1. rhombohedral In₂PSb [R3m, #160]: DFT (r2SCAN) mean atomic volume 30.3 Å3/atom
2. monoclinic Ca₄Co₄BCSi₂ [C2/m, #12]: PET-OMat-S (machine-learned potential) mean atomic volume 17.6 Å3/atom
3. rhombohedral SnGe₅C₂ [R3m, #160], biaxially strained by -1.5% in the (0001) plane: PET-OMAD-S (machine-learned potential) mean atomic volume 18.0 Å3/atom
4. cubic BAs [F4̄3m, #216]: GFN1-xTB (tight binding) mean atomic volume 13.1 Å3/atom [experiment: volume 13.63 Å³/atom (diffraction)]
5. AgInGeSe4 [I-4], +1% uniaxial strain along [001]: hybrid DFT (HSE06) mean atomic volume 27.1 Å3/atom
6. rhombohedral BaSrBiBr [R3̄m, #166]: TPSSh mean atomic volume 42.5 Å3/atom
7. Pb2ZrHfO6 [R3m]: hybrid DFT (HSE06) mean atomic volume 14.5 Å3/atom
8. tetragonal InAl₂P₂Sb [I4̄m2, #119], at 4 GPa: SCAN mean atomic volume 23.6 Å3/atom
9. rhombohedral GaAlO₃ [R3m, #160]: rev-vdW-DF2 mean atomic volume 10.3 Å3/atom
10. tetragonal Sr₂AlO₃H [I4mm, #107]: PET-OMat-S (machine-learned potential) mean atomic volume 13.2 Å3/atom
11. tetragonal MgHfGa₂ [P4/mmm, #123]: MS2 mean atomic volume 17.4 Å3/atom
12. BaPdO3 [P6322]: DFT (r2SCAN) mean atomic volume 17.1 Å3/atom
13. Ag3InAl2Se6 [I-4]: hybrid DFT (HSE06) mean atomic volume 25.9 Å3/atom
14. β-Ti3Au [Pm-3n]: PET-OMAD-S (machine-learned potential) mean atomic volume 16.0 Å3/atom [experiment: volume 16.54 Å³/atom (diffraction)]
15. Ruddlesden-Popper Sr₂TiO₄ [I4/mmm, #139]: rigid-ion Morse (force field) mean atomic volume 13.8 Å3/atom [experiment: volume 13.58 Å³/atom (diffraction)]
16. hexagonal Hf₅ZrO₆ [P6̄, #174]: DFT (r2SCAN) mean atomic volume 12.5 Å3/atom
17. orthorhombic In₂SeS [Pmn2₁, #31]: r²SCAN+D3(BJ) mean atomic volume 25.2 Å3/atom
18. delafossite CuInO₂ [R3̄m, #166], +0.75% [112̄0] uniaxial strain: MACE-MPA-0 (machine-learned potential) mean atomic volume 14.5 Å3/atom [experiment: unstrained CuInO2 (R-3m): volume 13.60 Å³/atom (diffraction)]
19. tetragonal Ti₃Cu₂ [I4/mmm, #139]: DFT (r2SCAN) mean atomic volume 14.7 Å3/atom
20. tetragonal TiTaNbC₃ [P4mm, #99]: DFT (PBEsol) mean atomic volume 10.7 Å3/atom
21. hexagonal Ta₄Cu₃ [P6/mmm, #191]: hybrid DFT (HSE06) mean atomic volume 15.3 Å3/atom
22. trigonal LaH₂I [P3̄m1, #164]: PET-MAD-S 1.6+D3(BJ) (machine-learned potential) mean atomic volume 20.8 Å3/atom
23. trigonal Ga₆PSb₅ [P3m1, #156]: DFT (r2SCAN) mean atomic volume 27.4 Å3/atom
24. tetragonal ZrWGeSi₃ [P4mm, #99]: hybrid DFT (HSE06) mean atomic volume 15.2 Å3/atom